DFT results

PtIr2(NH3)10Cl10 (C2/m) by r²SCAN+rVV10 -> volume 11 Å³ per atom [experiment: volume 11.07 Å³/atom (294 K, diffraction)]
BaPd2In2 (I4/mmm) by r2SCAN meta-GGA -> volume 25 Å³ per atom
Na2AgPbCl8 (P-1) by r²SCAN+rVV10 -> volume 26 Å³ per atom
ScFe4Sn (F-43m) by r2SCAN meta-GGA -> volume 15 Å³ per atom
ordered Hf0.5Ti1.5Sb (Pmc21) by r2SCAN meta-GGA -> volume 20 Å³ per atom
Er2ReC2 (Pnma) by r2SCAN meta-GGA -> volume 16 Å³ per atom
ZrCrAl5 (P4/mmm) by r2SCAN meta-GGA -> volume 17 Å³ per atom
Rb2(NH3)2C2 (C2/m) by r2SCAN meta-GGA -> volume 13 Å³ per atom
K2NiBr5 (P4/mmm) by r²SCAN+U+rVV10 -> volume 31 Å³ per atom
Mg7Cu2Ga2 (C2/m) by r2SCAN meta-GGA -> volume 19 Å³ per atom
SrP5 (P21/m) by r2SCAN meta-GGA -> volume 23 Å³ per atom
Tl2UGeSe4 (P2/m) by r²SCAN+rVV10 -> volume 28 Å³ per atom
RbCuFe(PO4)2 (P21/c) by r²SCAN+U -> volume 13 Å³ per atom [experiment: volume 12.66 Å³/atom (293 K, diffraction)]
Ca2Pd5Ga2Al (P4/mbm) by r2SCAN meta-GGA -> volume 17 Å³ per atom
FeRh9Zn2 (P4/mmm) by r2SCAN meta-GGA -> volume 14 Å³ per atom
SrAsSe3 (P21/c) by r²SCAN+rVV10 -> volume 28 Å³ per atom
Ni2(O3)(SO4) (Pmn21) by r²SCAN+U -> volume 10 Å³ per atom
W4Ni2C (Fd-3m) by r2SCAN meta-GGA -> volume 13 Å³ per atom
Ba3SnS4 (Pmm2) by r²SCAN+rVV10 -> volume 31 Å³ per atom
Ni9CuZn2 (P4/mmm) by r2SCAN meta-GGA -> volume 11 Å³ per atom
EuTiV2O8 (C2) by r2SCAN meta-GGA -> volume 14 Å³ per atom
Mg7Si8O22(O2) (C2/m) by r2SCAN meta-GGA -> volume 12 Å³ per atom
K2PdF4 (C2/m) by r2SCAN meta-GGA -> volume 17 Å³ per atom
Co2AlGe (P4/mmm) by r2SCAN meta-GGA -> volume 12 Å³ per atom
LaMg3Pd2 (C2/m) by r2SCAN meta-GGA -> volume 22 Å³ per atom
HfTa2Ga (Cmcm) by r2SCAN meta-GGA -> volume 19 Å³ per atom
Li2PaUN4 (I-4m2) by r2SCAN meta-GGA -> volume 14 Å³ per atom
ZrGa2Al (P4/mmm) by r2SCAN meta-GGA -> volume 17 Å³ per atom
Fr3CuCl5 (I4/mcm) by r²SCAN+rVV10 -> volume 34 Å³ per atom
CeCuGe2 (Cmcm) by r2SCAN meta-GGA -> volume 20 Å³ per atom
Sr3RhTiO7 (I4mm) by r2SCAN meta-GGA -> volume 13 Å³ per atom
C8H9CuN5O3S (P-1) by r²SCAN+rVV10 -> volume 10 Å³ per atom